According to DFT-PBEsol, ordered Ga₄Sn₀.₅Ge₀.₅O₈ [No. 2] (-1% (010) biaxial strain) has an electron effective mass of 0.26 electron masses. At the r2SCAN+D3(BJ) level, BiSb3Se3Te3 [R3m] (-1.5% biaxial strain in the (001) plane) shows a strain normal to the (001) plane of 1.596 %. According to LDA (VWN), rhombohedral potassium niobate ([0001] axis strained by +2%, remaining dimensions unchanged) has a calculated band gap of 2.54 eV. At the DFT (LDA) level, Ti3Si5C8 [P-4] (on the lattice of Zr3Si5C8) (remark: doubtful) shows a hole mass (harmonic mean over directions) of 1.742 m_e. At the PET-OMat-S (machine-learned potential) level, ordered Ge₀.₅Si₀.₅O₂ [No. 4] (remark: without LO-TO splitting) shows a highest zone-center phonon of 1135 cm⁻¹. At the GFN1-xTB (tight binding) level, ordered Si₀.₅Ge₀.₂₅Sn₀.₂₅ [No. 25] (-2.4% (001) biaxial strain) shows an energy relative to the unstrained cell of 8.258 meV/atom and a mean in-plane stress, positive in tension of -2.372 GPa. According to DFT-PBE, NbAs₂ (niobium diarsenide) [No. 205] has a density of states within about 0.4 eV of the Fermi level of 1.168 states/eV per atom. According to DFT-PBE, InCu₂BiSb₂ [No. 160] has a density of 7.915 g/cm³, a mean distance to the nearest neighbour of 2.772 Å, a lattice constant a of 4.486 Å, a lattice constant c of 25.08 Å and a mean distance from the Cu site to its first shell of neighbours of 2.837 Å. At the PET-OMat-S (machine-learned potential) level, ordered Hf₀.₂₅Ti₀.₇₅N [No. 12] (+4.5% (001) biaxial strain) shows an energy relative to the unstrained cell of 57.44 meV/atom and a mean in-plane stress, positive in tension of 19.03 GPa. According to DFT-PBE, ordered Ta₀.₂₅Nb₀.₇₅C [No. 187] has a volume of 13.2 Å³ per atom. According to DFT-PBE, NdFe4C4 [P42/n] has a lattice constant a of 7.078 Å and a lattice constant c of 3.580 Å. At the PBE+D3(BJ) level, PtSSe [P-3m1] shows a calculated band gap of 0.00 eV. At the DFT-r2SCAN level, CaB₆ (calcium hexaboride) [No. 221] shows a volume of 10.1 Å³ per atom. Experimentally, CaB6 (Pm-3m) has a volume of 10.21 Å³/atom (diffraction). According to rigid-ion Morse (force field), ordered Ba₀.₅Ca₀.₅ZrO₃ [No. 38] has a lowest optical phonon at the zone centre (negative if imaginary) of -68.04 cm⁻¹. According to DFT-PBEsol, Eu₂MgO₃ [No. 71] ((010) in-plane biaxial strain of -2.4%, no out-of-plane cell relaxation) has a magnetic moment of 2.33 μB per atom. At the DFT-PBE level, ordered CaW₀.₅Mo₀.₅O₄ [No. 5] ([010] axis strained by -3.6%, remaining dimensions unchanged) shows a mean distance to the nearest neighbour of 1.904 Å, a shortest distance from W to its first shell of neighbours of 1.808 Å and a longest distance from W to its first shell of neighbours of 1.887 Å.